Computed values

At the DFT-PBEsol level, tetragonal Cr₄ScC₄ (I4/m) (uniaxial [110] strain of +0.5%) shows an average volume per atom of 10 Å3/atom.
At the PET-OMat-S (machine-learned potential) level, beta-Pt₃Nb shows an average volume per atom of 16 Å3/atom. As measured, it has a volume of 15.35 Å³/atom (diffraction).